We ran PW91 on Bi2O2Se (I4/mmm) and found that its calculated minimum vertical band gap is 1.315 eV.
When trigonal Cd2Hg2S3Se (P3m1) (-2% biaxial strain in the (10-10) plane) is calculated with PBE, the atomic volume is 26.9 A^3/atom.
We ran PET-OMat-S (machine-learned potential) on RuFe3Si4 (R3) and found that its enthalpy of formation is -0.52 eV atom⁻¹.
We ran PBE on tetragonal CoPV4 (P4/mcc) and found that its cell length a is 5.687 Å and its c lattice constant is 4.712 Å.
When orthorhombic CN3Nb4 (Pmm2) is calculated with PBE, the atomic volume is 11.1 A^3/atom.
We ran MACE-MPA-0 (machine-learned potential) on PbTe (Pm-3m) and found that its enthalpy of formation is -0.21 eV atom⁻¹. As measured, PbTe (cubic, Fm-3m) has a formation enthalpy of -68.6 kJ/mol (298 K).
We ran LAK on tetragonal O6ScTaTi (P42nm) (on the lattice of AlTiTaO6) and found that its orientationally averaged effective hole mass (harmonic average) is 2.031 m0.
When zinc-blende GeSi is calculated with PBEsol, the atomic volume is 21.2 A^3/atom.
When tetragonal La2MgO4 (I4/mmm) (+0.8% biaxial strain in the (001) plane) is calculated with r2SCAN (remark: doubtful), the orientationally averaged effective hole mass (harmonic average) is 1.818 m0.
When rutile F2Fe (-0.5% uniaxial strain along [001]) is calculated with SevenNet-0 (machine-learned potential), the strain energy is 0.071 meV atom⁻¹ and the σ_uniaxial (tensile > 0) is -0.355 GPa.
When orthorhombic perovskite BaS3Zr (+1% biaxial strain in the (100) plane) is calculated with PBEsol (remark: doubtful), the total (electronic + ionic) dielectric constant is 30.0. Experiment gives unstrained BaS3Zr (distorted perovskite (GdFeO3 type), Pnma) a static permittivity of 80 (single crystal, impedance spectroscopy).
We ran PBE+U on triclinic Cs3Mn2O6V (P-1) and found that its magnetic moment per atom is 0.50 μB per atom.